First-principles data

At the PBEsol level, AlGaN2 (P3m1) (4 + 4 superlattice) shows a cell volume per atom of 10.9 A^3/atom.
According to r²SCAN+D3(BJ), 3R-NbS2 (R3m) (+0.5% biaxial strain in the (0001) plane) has a cell volume per atom of 19.6 A^3/atom.
According to PET-OMAD-S (machine-learned potential), BeMgSe2 (Cm) has a cell volume per atom of 21.1 A^3/atom.
According to HSE06, MnTiBa2O6 (Fm-3m) (remark: not the ground state) has a cell volume per atom of 12.1 A^3/atom.
According to r2SCAN, Au3V (P4/nmm) has a cell volume per atom of 16.6 A^3/atom.
According to r2SCAN, Li2CsSb (Pmmn) has a cell volume per atom of 32.0 A^3/atom.
At the PBEsol level, stannite Cu2CdSiTe4 (I-42m) (+0.5% biaxial strain in the (001) plane) shows a cell volume per atom of 27.4 A^3/atom.
According to optPBE-vdW, InPtMg (F-43m) has a cell volume per atom of 21.8 A^3/atom.
According to PET-MAD-S 1.6 (machine-learned potential), Ag3CuSi2Se6 (P1) has a cell volume per atom of 23.5 A^3/atom.
According to PBEsol, CuYMgAs2 (Cm) has a cell volume per atom of 20.0 A^3/atom.
According to r2SCAN, CuAgZnPd (P4mm) has a cell volume per atom of 14.2 A^3/atom.
According to r2SCAN, InLaO3 (P63/mmc) (-2.4% biaxial strain in the (0001) plane) has a cell volume per atom of 15.4 A^3/atom. In experiments on unstrained InLaO3 (Pnma), the volume is 13.97 Å³/atom (295 K, diffraction).
According to r2SCAN, Mo3As (Pm-3n) has a cell volume per atom of 15.0 A^3/atom.
According to rSCAN, SrGe2Te3 (P-3m1) has a cell volume per atom of 30.5 A^3/atom.
According to HSE06, ZrSnNi4 (F-43m) (at 2.5 GPa) has a cell volume per atom of 13.3 A^3/atom.
At the HSE06 level, Hg2Cd4Se2TeS3 (C2) (at 4 GPa) shows a cell volume per atom of 26.5 A^3/atom.